First-principles data

RhBr<sub>3</sub> (space group C2/m), atomically thin sheet, 3 layers by HISS -> calculated energy gap 3.4 eV
FeCoPtNi (space group I-4m2), (100) surface, 7.3 Å film by HSE06 -> calculated energy gap 0.0 eV
Zn<sub>2</sub>SnAs<sub>3</sub> (space group Cc) by HSE06 -> calculated energy gap 0.0 eV
ThCr2Si2-type RbCo<sub>2</sub>Se<sub>2</sub> (space group I4/mmm) by HSE03 -> calculated energy gap 0.0 eV
CsNaPH (space group P3m1), (11-20) surface, 15.2 Å film by HSE06 -> calculated energy gap 1.5 eV
Nb<sub>5</sub>Mo<sub>4</sub>Fe (space group P4/mmm), (110)-oriented surface, 9.0 Å film by HSE06 -> calculated energy gap 0.0 eV
Mo<sub>3</sub>N<sub>2</sub> (space group R-3c), (10-11)-oriented surface, 6.2 Å film by HSE03 -> calculated energy gap 0.0 eV
ZrCuGeAs (space group P4/nmm), (100) surface, 9.2 Å film by r²SCAN -> calculated energy gap 0.0 eV
CsAgCl2 (space group P4/nmm), (100) surface, 12.4 Å film by HSEsol -> calculated energy gap 3.6 eV; vs measured: bulk CsAgCl2 (Cmcm): optical gap = 4.17 eV (powder, UV-vis spectrum)
ScHfZn<sub>2</sub> (space group P4/mmm), (110)-oriented surface, 6.9 Å film by HSE06 -> calculated energy gap 0.0 eV
MgHf2C (space group R3m), (11-20) surface, 9.8 Å film by HSE06 -> calculated energy gap 0.0 eV
InN (space group P4<sub>2</sub>/mnm) by HSE06 -> calculated energy gap 0.8 eV; vs measured: InN (P63mc): band gap = 0.7 eV (300 K, direct)
ordered TaSe<sub>0.25</sub>S<sub>1.75</sub> (space group Pm) by rev-vdW-DF2 -> calculated energy gap 0.0 eV
HfMnAu<sub>4</sub> (space group P4/mmm), (101)-oriented surface, 9.6 Å film by HSE06 -> calculated energy gap 0.0 eV
Pt<sub>4</sub>Pd<sub>3</sub> (space group Immm), (010)-oriented surface, 9.8 Å film by HISS -> calculated energy gap 0.0 eV
Sc<sub>2</sub>MoGa<sub>5</sub> (space group I4mm), (100)-oriented surface, 9.2 Å film by PBEsol+DMFT -> calculated energy gap 0.0 eV
Zr<sub>2</sub>CS MAX phase, (11-20)-oriented surface, 6.8 Å film by PBEsol -> calculated energy gap 0.0 eV; vs measured: bulk Zr2CS (211 MAX phase, hexagonal, P63/mmc): band gap = 0 eV (metallic, no gap)
CoIrIn<sub>4</sub> (space group I422) by LDA -> calculated energy gap 0.0 eV
ordered Hg<sub>0.5</sub>Zn<sub>0.5</sub>Te (space group Pna2<sub>1</sub>) by HSEsol -> calculated energy gap 0.9 eV
HfNbAu (space group P4/nmm), (100)-oriented surface, 5.1 Å film by HSE06 -> calculated energy gap 0.0 eV
CsNaPo (space group P4/nmm), (100)-oriented surface, 8.0 Å film by TASK -> calculated energy gap 3.2 eV
MnNi<sub>5</sub>, (10-10)-oriented film, about 7 Å thick ({11-20} on the underlying hexagonal axes), with Pt for the outermost Ni by HISS -> calculated energy gap 0.0 eV
Au<sub>3</sub>Ag<sub>2</sub>CuIn<sub>2</sub> (space group Cm), (010)-oriented surface, 4.5 Å film by HSE06 -> calculated energy gap 0.0 eV
SrWO<sub>4</sub> (space group P2/c) by HISS -> calculated energy gap 5.5 eV
YTaN<sub>2</sub>O (space group Pnma), (100)-oriented surface, 11.4 Å film by r2SCAN+D3(BJ)-ATM -> calculated energy gap 2.4 eV; vs measured: bulk YTaN2O (alloy, Pnma): band gap = 2.1 eV (diffuse reflectance)
PbZrO<sub>3</sub> (space group P2<sub>1</sub>/c) by sX-LDA -> calculated energy gap 3.7 eV
Mg5La2Y (space group I4/mmm), (110) surface, 10.3 Å film by HSE06 -> calculated energy gap 0.0 eV
BaPd<sub>2</sub>Al (space group Pmmn), (100)-oriented surface, 8.6 Å film by LDA -> calculated energy gap 0.0 eV
GeO<sub>2</sub> (space group Pnma), (100)-oriented surface, 9.7 Å film by GW (G0W0 from r2SCAN) -> calculated energy gap 5.9 eV; vs measured: bulk GeO2 (amorphous): optical gap = 5.63 eV
LaNi<sub>2</sub>SnP (space group P4/nmm), (100)-oriented surface, 6.4 Å film by vdW-DF-cx -> calculated energy gap 0.0 eV
VMo<sub>2</sub>CrN<sub>4</sub> (space group P-6m2), (11-20)-oriented surface, 5.5 Å film by r2SCAN+rVV10 -> calculated energy gap 0.0 eV
Co2Ni3Cu2Al7 (space group Amm2) by vdW-DF2 -> calculated energy gap 0.0 eV